Computed values

Task: estimate the r²SCAN result for Tb2Co2In (space group Cmmm).
Answer: atomic volume 21 Å^3/atom

Q: What does AMSET without the carriers' screening of phonons (r2SCAN's bands fitted to HSE06's, with spin-orbit coupling) give for CuGaTe₄Zn₂ (space group I4̄2m)?
A: The POP share of the total hole scattering rate at 600 K (pure crystal) is 93 %, the AMSET peak σS² along the most favorable axis divided by σS² along the least favorable axis at equal p-type doping and 600 K is 1.1, the peak thermoelectric power factor (PF) for holes along the most favorable axis calculated with AMSET at 600 K is 20.2 μW/(cm K²), the p-type conductivity at p = 10¹⁹ cm⁻³ and 600 K (AMSET) is 70 S/cm and the AMSET-calculated mobility at 600 K for a hole concentration of 10¹⁹ cm⁻³ is 44 cm²/Vs.

Q: What does Boltzmann equation in r2SCAN+rVV10 give for Mg2HgZnSe4 (space group I-42m)?
A: The wave-like tunneling fraction of the lattice thermal conductivity at 300 K from the Boltzmann transport equation with r2SCAN is 4.18 %, the ratio of the largest to the smallest principal lattice thermal conductivity at 300 K in r2SCAN with van der Waals interactions is 1.22, the vdW-corrected r2SCAN phonon thermal conductivity κph in the direction of poorest heat conduction at 300 K is 2.04 W m-1 K-1, the mean fractional phonon linewidth ⟨Γ/ω⟩ at T = 300 K from vdW-corrected r²SCAN is 2.1 % and the r2SCAN BTE lattice thermal conductivity at 300 K, averaged over x, y and z is 2.34 W m-1 K-1.

Q: What does an optimally tuned hybrid (PBE-based, with a spin-orbit correction) give for Ruddlesden–Popper Ba₃O₇Zr₂?
A: The computed optimally tuned hybrid-functional separation between the lowest direct gap and the fundamental gap is 0.12 eV.

Task: estimate the HSE result for CsTlSiSe3 (space group C2/m).
Answer: computed electronic band gap 2.7 eV

Q: What does r²SCAN give for Ge₅Rh₃Sc₂ (space group C2/c)?
A: The computed electronic band gap is 0.0 eV.

Task: estimate the r²SCAN result for Ca₂NO₃P (space group Pnma).
Answer: bulk modulus B0 100 GPa

Task: estimate the DFT-LDA result for PtSi (space group P212121).
Answer: computed electronic band gap 0.0 eV
Experimentally, PtSi (B31, Pnma) has a band gap of 0 eV (a metal, no gap).

Q: What does r²SCAN give for 9R Li (space group R3̄m)?
A: The magnetization M is 0.0 Bohr magnetons per atom.

Q: What does r2SCAN, Reuss's bound at 300 K give for LuOs₂Si₂ (space group I4/mmm)?
A: The r2SCAN Reuss-averaged bulk modulus at 300 K is 182.3 GPa.

Task: estimate the HSE06, intrinsic part, bands filled at 300 K result for Li₂Pt₂Th (space group R3̄m).
Answer: spin Hall conductivity (HSE06) 745 ħ/e S/cm and σSH (HSE06, spin ∥ spin current) 362 ħ/e S/cm

Q: What does GGA-PBEsol give for Cu₂GaHf (112̄2) (space group P6₃/mmc)?
A: The surface energy per unit area is 2.1 J m-2.

Task: estimate the r²SCAN result for PRhTa (space group Pnma).
Answer: imaginary part of the interband dielectric function averaged over 800–2500 nm 24.6, volume-normalized absorption cross-section of a small spherical particle in water, averaged over λ = 700–1350 nm 4.4 μm² per μm³ and volume-normalized absorption cross-section of a small spherical particle in water, averaged over λ = 400–700 nm 10.6 μm² per μm³

Task: estimate the r²SCAN result for PrU2O6 (space group P-3m1).
Answer: atomic volume 14 Å^3/atom

Q: What does r²SCAN give for AuCu3-type In₃Sc?
A: The heat of formation is -0.4 eV atom⁻¹.

Q: What does an independent-particle absorption spectrum (r2SCAN+rVV10, shifted to HSE06's gap) give for calcite-type InBO3 (space group R-3c)?
A: The computed absorption onset offset E_onset − Eg is 0.52 eV, the 589 nm birefringence is 0.084 and the refractive index at a wavelength of 589 nm is 1.81.
Experimentally, it has a refractive index of 1.7521 (along c, minimum-deviation prism).

Task: estimate the r²SCAN result for TlPrTe2 (space group R-3m).
Answer: crystallographic density Dx 6.68 g/cm³ and decomposition energy ΔEd (compound minus competing phases) -46 meV atom⁻¹
Experimentally, it has a density of 6.76 g/cm³ (α-NaFeO2 type, X-ray density).

Q: What does r2SCAN+rVV10 give for Mo₃Nb (211) (space group Fm3̄m)?
A: The surface energy per unit area is 3.4 J m-2.

Task: estimate the r2SCAN+U result for CoO₈V₂Zn₂ (space group Cmce).
Answer: computed electronic band gap 2.7 eV

Q: What does derived from AMSET without the carriers' screening of phonons (r2SCAN's bands fitted to HSE06's, with spin-orbit coupling), and from the phonons' Boltzmann equation (r2SCAN) give for AgGaS₃Zn (space group C222₁) (temperature: 300)?
A: The ZT_max (p-type, T = 600 K, κph scaled from 300 K) is 0.304.

Q: What does GGA-PBEsol give for half-Heusler NiSbTi (331) (non-spin-polarized)?
A: The surface energy per unit area is 1.3 J m-2.

Task: estimate the r2SCAN+rVV10 result for As₃CuSn₂ (131̄) (space group Cc).
Answer: surface energy per unit area 0.8 J m-2

Q: What does HSE06+D3 give for In₂SnTe (space group I4̄2d)?
A: The computed smallest direct gap is 0.54 eV, the computed E_gap with SO coupling is 0.32 eV, the crystallographic density Dx is 5.70 g/cm³ and the decomposition energy ΔEd (compound minus competing phases) is 60 meV atom⁻¹.

Task: estimate the r²SCAN result for Bi₅Cu₄S₁₀ (space group C2/m).
Answer: magnetization M 0.0 Bohr magnetons per atom

Q: What does r2SCAN+rVV10 give for CdCu₂GeS₃Te (space group Cm)?
A: The bulk modulus B0 is 72 GPa.

Task: estimate the HSE result for AsSe2 (space group C2).
Answer: computed smallest direct gap 1.98 eV

Q: What does r²SCAN give for AsCaP₂ (010) (space group P1̄)?
A: The E_vac − E_VBM is 3.8 eV.

Q: What does r2SCAN+rVV10 give for AgCuHgS₄Si (010) (space group Pc)?
A: The surface energy per unit area is 0.4 J m-2.

Q: What does r²SCAN give for CuGePS (space group R3m)?
A: The atomic volume is 19 Å^3/atom.

Task: estimate the r²SCAN result for Al₂GaTi (space group I4/mmm).
Answer: atomic volume 16 Å^3/atom

Q: What does r²SCAN give for Ca₂O₄Si (space group Imma)?
A: The computed electronic band gap is 4.4 eV.

Q: What does r2SCAN+U give for Ca2Ni(OH)6 (space group P21/c)?
A: The site magnetic moment (max.) is 1.69 μ_B, the magnetization is 0.00 T and the energy change from FM to the most stable non-FM ordering is -1 meV per magnetic atom.